Calculated properties

V11Al5 (Pm-3m) was studied in r²SCAN, where its formation energy equals -0.26 eV per atom.
Rb₃K₃Se₄Cl₂ (P6̄2m) was studied in HSEsol, where its computed band gap equals 1.79 eV.
Within r²SCAN, BaTa2O6 (Amm2) is found to have a density of 7.47 g/cm³, an energy above competing phases of 26 meV/atom and a cohesive energy of 7.15 eV/atom. Experimentally, BaTa2O6 (hexagonal, P6/mmm) has a density of 7.65 g/cm³ (experimental density).
Within r²SCAN+rVV10, LiBaBr₃ (Pm3̄m) is found to have a formation energy of -2.15 eV per atom.
Within an optimally tuned hybrid (PBE-based, with a spin-orbit correction), CsTl4AlS4 (I-4) is found to have a computed excess of the least direct gap over the band gap, by the optimally tuned hybrid of 0.15 eV.
BaCu3O4 (Cmmm) was studied in r²SCAN, where its volume equals 14.9 Å³ per atom. As measured, BaCu3O4 (Cmmm) has a volume of 14.80 Å³/atom (diffraction).
Within r²SCAN, NpRhIrGaSi (P4/nmm) is found to have a largest atomic moment of 3.58 μB, a magnetisation of 0.00 T, a size of the spin polarisation at Fermi level of 0.0 % and a lead of parallel spins over the best other order of -13 meV per magnetic atom.
Within HSEsol, cubic trilithium bismuthide is found to have a computed band gap of 0.83 eV. Experimentally, it has a band gap of 0.7 eV (thermal gap).
Within r²SCAN+U, RbMnGa₂O₅ (Ama2) is found to have a volume of 15.4 Å³ per atom.
KBC₃N₃ (P3̄1m) was studied in r²SCAN, where its density equals 1.35 g/cm³, its energy above competing phases equals 399 meV/atom and its cohesive energy equals 5.67 eV/atom.
AgCo₂GaSe₄ (Pmn2₁) was studied in r²SCAN+rVV10, where its formation energy equals -0.39 eV per atom.
CrO(AsO₄) (Cc) was studied in r²SCAN+U, where its volume equals 14.2 Å³ per atom.
Within r²SCAN, Li₃Ag₃F₁₃ (P1̄) is found to have a largest atomic moment of 0.39 μB, a magnetisation of 0.05 T and a lead of parallel spins over the best other order of 0.0 meV per magnetic atom.
Pt₃RhTe₅ (P3̄m1) was studied in r²SCAN+rVV10, where its net magnetic moment equals 0.00 μB per atom.
Within HSE06, Ba2PbHfO6 (R-3) is found to have a formation energy of -2.57 eV per atom.
K₂NaSbF₆ (Fm3̄m) was studied in r²SCAN, where its formation energy equals -2.75 eV per atom.